DFT results

Formula	Space group	System	Theory	Remark	Result	experiment
Ag6Au2Sb	Immm	(010) slab, 4.3 Å thick film	HSE06	doubtful: it includes the strain energy of another functional's geometry	surface energy 0.8 J/m²	-
BaIr4In6	I-42m	-	optB88-vdW	doubtful: it includes the strain energy of another functional's geometry	formation energy -0.2 eV per atom	-
RuTiBa2O6	I4/mmm	neutral Ba-site vacancy (V_Ba), 30 atoms per supercell	PBEsol+DMFT	-	largest lasting moment of a d shell in the paramagnet 2.332 μB; largest instantaneous moment of a d shell 2.657 μB	-
In4La3Ge	I4/mcm	Sb-for-Ge substitution (Sb_Ge), on 1 of 4 sublattice sites	HSEsol	-	density of states within about 0.4 eV of the Fermi level 0.484 states/eV per atom	-
RbTeF6	-	(11-20)-cut slab, approximately 8 Å thick, indexed in the ordered unit cell, with Br on the outermost F sites	r2SCAN	-	density of states within about 0.2 eV of the Fermi level 0.128 states/eV per atom	-
CoMo5Ta6	Immm	(001) slab, 20.2 Å thick film	r2SCAN+rVV10	-	density of states within about 0.2 eV of the Fermi level 0.667 states/eV per atom	-
ZrSe2Br2	P-1	-	HSEsol	-	calculated smallest direct gap 2.112 eV; hole mass (harmonic mean over directions) 1.560 m_e	-
Y3CBi	P6_3/mmc	-	r2SCAN	-	volume 24 Å³ per atom	-
Mg2Ge2PAs3	C2	Sn-for-Ge substitution (Sn_Ge), on 1 of 8 sublattice sites	PBEsol	-	substitution energy 0.0 eV	-
MnCr5	C2/m	-	GAM	doubtful: it includes the strain energy of another functional's geometry	formation energy 0.3 eV per atom	-
BeRbCl3	Cmc2_1	(010) slab, 20.6 Å thick film	PBEsol	-	calculated band gap 5.1 eV	-
GaAlAsSb	Pmc21	(010) surface, 7.2 Å film	r2SCAN	-	surface energy 0.5 J/m²	-
NiCo6Ti5	Immm	(001) slab, 11.8 Å thick film	r2SCAN+rVV10	-	work function 4.5 eV	-
Mn4PtPd2Co2	C2/m	-	TM	-	density of states within about 0.4 eV of the Fermi level 1.057 states/eV per atom; spin polarisation near the Fermi level 22.03 %; largest spin moment on one atom 3.442 μB	-
CoInF6	R-3	-	PBEsol+DMFT	-	largest lasting moment of a d shell in the paramagnet 3.815 μB; largest instantaneous moment of a d shell 3.836 μB	-
CuGeO3	P2_1/c	(010) slab, 10.1 Å thick film	PBEsol	doubtful	work function 6.4 eV	-
Ti5MoCu2	I4/mmm	(100) surface, 11.1 Å film	HSE06	-	work function 4.2 eV	-
Mg2C3	C2/m	-	r2SCAN	-	lattice constant a 4.773 Å; lattice constant b 4.678 Å; lattice constant c 5.012 Å	a = 4.831, b = 4.7 Å (synchrotron powder X-ray diffraction, on the paper's own axes)
Hf3C2O	C2/m	-	r2SCAN	-	shortest distance between two atoms 2.204 Å	-
AlSiCN	P3m1	(11-20) slab, 10.8 Å thick film	WC	-	electron affinity 3.3 eV	-
CaPdPtGe2	I-4m2	(100) surface, 4.3 Å film	r2SCAN	-	calculated band gap 0.0 eV	-
PtRhMo	I4mm	(110) slab, 5.8 Å thick film	PBEsol	-	work function 5.0 eV	-
Al3GaN2As2	P3m1	-	PBEsol	-	density of states within about 0.4 eV of the Fermi level 0.132 states/eV per atom	-
LaOH	F-43m	(110) slab, 11.9 Å thick film	vdW-DF-cx	-	calculated band gap 2.8 eV	-